DFT results

[r2SCAN+rVV10] O1-CoO2 [P-3m1], sheet, 3 layers: magnetic moment = 0.33 μB per atom
[GGA-PBEsol] (100) Hg3S2Se surface [#119], thickness t = 4.2 Å: electron affinity (EA) = 4.29 eV
[DFT-LDA] wurtzite boron monophosphide, neutral B-on-P antisite defect, 36-site supercell: average outward displacement of the defect's nearest neighbors = -0.133 Å, maximum displacement of a host atom from its unrelaxed position = 0.141 Å
[GGA-PBE] CuPt-ordered In0.5Ga0.5P, neutral Ga-on-In antisite defect, 28-atom cell, μi = μi(pure element) (remark: doubtful: it includes the strain energy of another functional's geometry): defect formation enthalpy ΔHf = -0.61 eV
[GGA-PBE] (001) α-trititanium pentaoxide surface, thickness t = 9.9 Å (remark: doubtful: it includes the strain energy of another functional's geometry): surface formation energy = 1.03 J/m^2
[HSE06 hybrid DFT] Zn2SnGeN4 [Pc]: computed largest eigenvalue gap in the neighborhood of the Fermi level = 1.902 eV, computed gap between the highest occupied and lowest unoccupied levels = 1.902 eV
[GGA-PBE] WRuIr2O8 [#47], neutral Ru-on-Ir antisite defect (site 1 of 2), 24-site supercell: D(E) averaged from about 0.4 eV below to about 0.4 eV above EF = 0.499 states/eV per atom
[HSE06@PBE] α-quartz SiO2 [P3121], neutral Si vacancy, 27-atom cell: computed largest eigenvalue gap in the neighborhood of the Fermi level = 3.981 eV, computed gap between the highest occupied and lowest unoccupied levels = 0.987 eV, total magnetic moment per cell = 4 μB, maximum local spin moment = 0.583 μB [measured: undoped SiO2 (quartz, P3121): band gap 9.3 eV (single crystal, 298 K, indirect)]
[SevenNet-l3i5 (machine-learned potential)] TiSiN2O [#9], neutral Si vacancy, 30-atom cell, μi = μi(pure element): defect formation enthalpy ΔHf = 9.24 eV
[PBE0@PBE] CsGaSe3 [P21/c], (010) surface, 19.2 Å film: computed bandgap energy = 3.52 eV [measured: CsGaSe3 (P21/c): optical gap 2.17 eV (at an unstated temperature, by diffuse reflectance, on a powder)]
[GGA-PBEsol] HfSn3S8, two-dimensional (2D) nanosheet: electron affinity (EA) = 5.83 eV
[PET-MAD-S 1.6 (machine-learned potential)] Zn2SeS [P-4m2], neutral S-on-Se antisite, 32-atom cell, from the pure elements: defect formation enthalpy ΔHf = -0.31 eV
[GGA-PBE] wurtzite CdTe [P63mc], (10-10) surface, 16.1 Å film: computed bandgap energy = 1.08 eV [measured: CdTe (P63mc): band gap 1.47 eV (film, UV-Vis absorption)]
[GGA-PBEsol] Sr6CaLa7 [#6]: mean bond length at the Ca site for 12-fold coordination = 3.781 Å, mean bond length at the La site for 12-fold coordination = 3.823 Å
[GGA-PBEsol] ditantalum pentoxide (Ta2O5) [#65], (010)-oriented surface, thickness t = 13.0 Å: ionization potential (IP) = 5.64 eV
[vdW-DF] (11-20) ScInO3 surface [#161], thickness t = 8.1 Å: ionization potential (IP) = 6.56 eV
[GGA-PBEsol] MgHf [#166], neutral Hf vacancy, 32-site supercell: D(E) averaged from about 0.4 eV below to about 0.4 eV above EF = 0.804 states/eV per atom
[PBE+D3(BJ)] tungstenite (tungsten(IV) sulfide) [#194], neutral interstitial O, biaxial ε∥ = +2% on (0001), 24 atoms/cell: maximum displacement of a host atom from its unrelaxed position = 0.302 Å
[GGA-PBE] Mo6CoIr [#200]: E_f = -0.01 eV/atom
[GGA-PBEsol] Y2ScGaN4 [#160]: cell length a = 3.288 Å, unit cell dimension c = 31.43 Å, density = 5.901 g/cc, mean NN distance = 2.285 Å, smallest interatomic separation = 2.209 Å
[PBE+D3(BJ)] Sb2SSeTe [#160] (remark: without LO-TO splitting): maximum zone-center phonon frequency (no LO-TO splitting) = 232 cm^-1
[GGA-PBEsol] Au3InGa2Sb2 [Pmm2]: D(E) averaged from about 0.4 eV below to about 0.4 eV above EF = 0.372 states/eV per atom
[HSE06@PBE] MgZnSe2 [P3m1], neutral Zn-on-Mg antisite (site 2 of 3), 36-atom cell: computed largest eigenvalue gap in the neighborhood of the Fermi level = 2.618 eV, computed gap between the highest occupied and lowest unoccupied levels = 2.618 eV
[GGA-PBEsol] Mg2LaTaO6 [#148], Sr substitutional on La, sublattice concentration 1/4: total magnetic moment per cell = 0.998 μB, maximum local spin moment = 0.059 μB